At the r2SCAN+rVV10 level, TlInBr4Cl2 (C2/m) shows a computed VBM–CBM gap of 1.99 eV.
At the r²SCAN level, CuIKr (P4/nmm) shows an electronic dielectric constant of 3.48.
According to r2SCAN with spin-orbit coupling, ΔSCF scaled to measurement, pyrochlore La2Hf2O7 (Fd-3m) has a Bi³⁺ A-band absorption energy of 4.42 eV.
According to r2SCAN+rVV10, a (1 0 0)-oriented pre-perovskite lead titanate surface (I4/m) has a γ_surf of 0.73 J/m2.
According to a learned potential, which relaxed it where DFT didn't, Ba2K2O4Zn (Ibam) has a MLIP-relaxed volume of 18.35 A^3/atom, a ΔE_f (MLIP-only relaxation) of -2.091 eV per atom and a ML-predicted energy above hull at the ML-relaxed geometry of 52 meV atom⁻¹.
At the HSE level, Ra2S4Si (P21/m) shows a computed VBM–CBM gap of 4.28 eV.
At the r²SCAN level, Al4BaHLa (P3m1) shows a magnetization M of 0.00 μ_B/atom.
At the r2SCAN+rVV10 level, Mg3BN3 (magnesium boron nitride) (P63/m) shows a magnetization M of 0.00 μ_B/atom.
According to r²SCAN, Be (P63/mmc) has a computed VBM–CBM gap of 0.00 eV. Measurements on it find a band gap of 0 eV (a metal, no gap).
At the HSE level, β-Ge3N4 (P63/m) shows a computed smallest valence-to-conduction band separation at the same k-point of 3.76 eV.
At the r2SCAN, against HSE06's band edges level, O vacancy in BaZnO2 (P3121) shows a donor CTL below the CB minimum of 1.52 eV and a deepest defect transition level, from the nearer of the VBM and CBM of 1.92 eV.
According to GGA-PBE, In5Pt2 (Cmcm) has an E_form of -0.38 eV per atom.
At the r²SCAN level, PRhZr (Pnma) shows an E_form of -1.40 eV per atom.
According to VASP (PBEsol), Ga-doped Ge (10^19.9 cm⁻³) grown at 900 °C has a base-10 logarithm of the hole concentration per cm³ of 19.90 and an acceptor binding energy of 0.00790 eV.
At the GGA-PBE level, a (1 0 0)-oriented rock-salt lanthanum phosphide surface (Fm-3m) shows a work function of 3.68 eV.
At the VASP (PBEsol) level, CuGaSe2, doped with 10^18.8 cm⁻³ Zn, grown at 650 °C with anion share 1 and copper share 0.75 shows an acceptor binding energy of 0.0408 eV and a chemical potential excess over saturation of -0.554 eV.